Calculated properties

According to PBEsol, ordered Ga0.5Al0.5P (P-4m2, no. 115) (ε_biax = -2.4% in the (100) plane) has a volume of 20 Å³/atom.

According to vdW-DF-cx, C15 HfNi2 (Fd-3m, no. 227) has a volume of 13 Å³/atom. Experiment gives HfNi2 (Fd-3m) a volume of 13.72 Å³/atom (diffraction).

According to LDA, Ti6GaBSb (P-6) (at 12 GPa) has a volume of 14 Å³/atom.

At the r2SCAN level, wurtzite LiCl shows a volume of 20 Å³/atom. Experimentally, LiCl (Fm-3m) has a volume of 17.00 Å³/atom (diffraction).

At the LDA level, wurtzite AlSb (P63mc) shows a volume of 28 Å³/atom. Measurements on AlSb (F-43m) find a volume of 28.86 Å³/atom (diffraction).

According to LDA, Hg2GeSe4 (I-4, no. 82) (ε_biax = +1% in the (100) plane) has a volume of 25 Å³/atom. When unstrained Hg2GeSe4 (I-4) is measured, the volume is 25.93 Å³/atom (diffraction).

At the PBEsol level, SrY2CoO5 (Immm, no. 71) (ε_biax = -2.4% in the (001) plane) shows a volume of 12 Å³/atom.

According to PET-OMat-S (machine-learned potential), Ru2TiAl3 (Pmmm, no. 47) has a volume of 14 Å³/atom.

At the r2SCAN level, Cs2RbGe3I9 (P-3m1, no. 164) shows a volume of 42 Å³/atom.

At the PBE level, YSc2N3 (P-3m1) (-2% uniaxial strain along [0001]) shows a volume of 12 Å³/atom.

According to PBE+U, TlMnVF6 (P321) has a volume of 15 Å³/atom.

According to PBE, diamond-cubic Ge (Fd-3m) has a volume of 25 Å³/atom. As measured, Ge (Fd-3m) has a volume of 22.64 Å³/atom (298 K, diffraction).

According to PBEsol, InGaNSb (R3m) has a volume of 21 Å³/atom.

According to PBE, EuBi2O4Br (P4/mmm, no. 123) has a volume of 18 Å³/atom. In the lab, it shows a volume of 17.46 Å³/atom (diffraction).

At the PBE level, Cu2Ni (I4/mmm) shows a volume of 12 Å³/atom.

At the PBE level, hexagonal NbB2 (uniaxial [1-100] strain of +1.5%) shows a volume of 9 Å³/atom.